First-principles data

Al3PAs2 (I-4m2), -0.8% isotropic strain within the (110) plane by hybrid DFT (HSE06) → volume 21.8 Å^3/atom
NaYSSe (R3m) by DFT (PBEsol) → volume 23.5 Å^3/atom
Li2CaSe2 (P-3m1) by PET-OMat-S (machine-learned potential) → volume 21.4 Å^3/atom
NbCu (P4/mmm) by AM05 → volume 14.6 Å^3/atom
cubic Laves phase NbCr2 by MS2 → volume 13.7 Å^3/atom [lab value: volume = 14.13 Å³/atom (diffraction)]
MnFe2CuN (P4/mmm) by DFT (r2SCAN) → volume 11.3 Å^3/atom
MgSnCl6 (R-3) by DFT (r2SCAN) → volume 23.8 Å^3/atom
Pt (platinum) (Fm-3m) by DFT (LDA) → volume 14.7 Å^3/atom [lab value: volume = 15.08 Å³/atom (diffraction)]
SrLaAg2As2 (P-3m1) by r2SCAN+SOC → volume 24.5 Å^3/atom
ordered Sc0.75In0.25N (P4/mmm), uniaxially strained by +1.5% along [001] by DFT (PBEsol) → volume 11.6 Å^3/atom
NbNi4 (I4/m) by r2SCAN+rVV10 → volume 11.6 Å^3/atom
TiCoGe2Si2 (R3m) by AM05 → volume 15.1 Å^3/atom
Ta6O (C2/m), at 5 GPa by BEEF-vdW → volume 16.2 Å^3/atom
LiScAuIn (F-43m) by MS2 → volume 17.8 Å^3/atom
Cu3ZnO4 (P-43m) by LDA+U → volume 10.5 Å^3/atom
LiCd2InTeSe3 (Cm) by hybrid DFT (HSE06) → volume 29.2 Å^3/atom